{"compound": "La3SbTe2", "space_group": "No. 164", "method": "r2SCAN+rVV10", "surface energy of the most stable facet and termination [J/m2]": 0.63, "work function Φ for the most stable facet and termination [eV]": 2.96}
{"compound": "yttrium pyrogermanate", "space_group": "No. 12", "method": "r2SCAN meta-GGA", "magnetic moment [μB per atom]": 0.00}
{"compound": "Ni5Sb4O15", "space_group": "P3c1", "method": "HSE06 hybrid DFT", "remark": "the magnetic order is undecided", "site magnetic moment (max.) [μ_B]": 1.72, "magnetization [T]": 0.00, "lowest energy among non-FM spin configurations, referenced to FM [meV per magnetic atom]": -9}
{"compound": "YPdAl", "space_group": "No. 62", "method": "r2SCAN meta-GGA", "magnetic moment [μB per atom]": 0.00}
{"compound": "Mg4Ta6Mo6Ga2C9", "space_group": "C2/m", "method": "r2SCAN meta-GGA", "mass per unit volume [g/cm3]": 9.06, "E_coh per atom [eV/atom]": 6.40, "D(E_F) [per eV per atom]": 0.25}
{"compound": "RhIrGe2", "space_group": "No. 31", "method": "revTPSS", "volume [Å³/atom]": 14.9}
{"compound": "columbite-type nickel metavanadate", "method": "r2SCAN+U", "enthalpy of formation [eV/atom]": -2.10}
{"compound": "tellurium trioxide", "space_group": "No. 227", "method": "r2SCAN+rVV10", "volume [Å³/atom]": 15.6, "experimental value": "TeO3 (R-3c): volume = 11.35 Å³/atom (diffraction)"}
{"compound": "SrLaAlTaO5N", "space_group": "No. 44", "method": "r2SCAN meta-GGA", "mass per unit volume [g/cm3]": 7.27, "E_coh per atom [eV/atom]": 6.72}
{"compound": "Sr12RuGe3H6O4", "space_group": "No. 204", "method": "r2SCAN meta-GGA", "shear modulus [GPa]": 41, "E [GPa]": 98}
{"compound": "Sb4Te", "space_group": "No. 166", "method": "r2SCAN+D4", "mass per unit volume [g/cm3]": 6.66, "signed distance to the hull of all other phases (positive above) [meV atom⁻¹]": 51, "D(E_F) [per eV per atom]": 0.32}
{"compound": "TiMo2Sb", "space_group": "P4/nmm", "method": "r2SCAN meta-GGA", "enthalpy of formation [eV/atom]": -0.15}